Simulation summary

CaLu2Se4 (space group Fd-3m) by DFT-HSE06 -> theoretical band gap 3.17 eV
Ca5Se4I2 (space group P-3m1) by DFT-HSE06 -> theoretical band gap 3.19 eV
Ca2TiF6 (space group I4/mmm) by DFT-HSE06 -> theoretical band gap 3.32 eV
orthorhombic RuTe2 by DFT-HSE06 -> theoretical band gap 1.08 eV; vs observed: RuTe2 (phase not stated): band gap 0.25 eV
MgZn2(SO4)3 (space group I-4) by GW (G₀W₀@r2SCAN) -> theoretical band gap 8.76 eV
RaSrI4 (space group Pmn2_1) by HSEsol -> theoretical band gap 4.20 eV
Ba2HgGe (space group Fm-3m) by DFT-HSE06 -> theoretical band gap 0.00 eV
tausonite (SrTiO3) by r2SCANh -> theoretical band gap 3.11 eV; vs observed: band gap 3.25 eV (cubic perovskite)
Cs2PbBrF5 (space group Cm) by r2SCAN+rVV10 -> theoretical band gap 3.07 eV
KAgNpS3 (space group Cmcm) by DFT-r2SCAN -> theoretical band gap 0.91 eV
Na2PdSe2 (space group Cmc2_1) by DFT-r2SCAN -> theoretical band gap 0.91 eV
Cs2WO4 (space group Pnma) by HSEsol -> theoretical band gap 6.35 eV
Mg3CdSe4 (space group P-43m) by HSE06 with spin-orbit coupling -> theoretical band gap 2.90 eV
ThAl2C (space group P6_3/mmc) by DFT-PBE -> theoretical band gap 0.00 eV
antifluorite K2Te by DFT-HSE06 -> theoretical band gap 3.00 eV
Ba2InO3F (space group P4/nmm) by DFT-HSE06 -> theoretical band gap 3.63 eV; vs observed: band gap 4.28 eV (powder, diffuse reflectance)
PaTaN3 (space group R3c) by DFT-r2SCAN -> theoretical band gap 0.00 eV
Cs2CaHfTe4 (space group I-42m) by DD-r2SCANH with spin-orbit coupling -> theoretical band gap 3.07 eV
BHF2 (space group P3_121) by optB86b-vdW -> theoretical band gap 7.26 eV
Rb3Pd2H3 (space group I4/mmm) by DFT-HSE06 -> theoretical band gap 1.57 eV
K2LiTi3As4 (space group C222) by DFT-r2SCAN -> theoretical band gap 0.18 eV
BaLu(BO3)(CO3) (space group P21/m) by DFT-PBE -> theoretical band gap 4.66 eV
LuGaO3 (space group C2/m) by DFT-HSE06 -> theoretical band gap 4.67 eV
Sr2AlNbO6 (space group Fm-3m) by DFT-HSE06 -> theoretical band gap 4.52 eV
Cu2ZnB2S5 (space group P1) by DFT-HSE06 -> theoretical band gap 2.81 eV
RbLiAg3Cl5 (space group P1) by DFT-HSE06 -> theoretical band gap 3.30 eV
NbIBr3 (space group P-1) by DFT-HSE06 -> theoretical band gap 1.34 eV
Pb(OH)2·H2O (space group P4bm) by r2SCAN+rVV10 -> theoretical band gap 2.06 eV
ErCu4Cd (space group F-43m) by DFT-PBE (remark: 4f levels left out) -> theoretical band gap 0.00 eV
LiCdBO3 (space group P-6) by r2SCANh -> theoretical band gap 3.63 eV
Ge(NH3)Br2 (space group P2_1/m) by DFT-HSE06 -> theoretical band gap 3.88 eV
KSrTiOsO6 (space group P4/nmm) by r2SCAN+U -> theoretical band gap 0.00 eV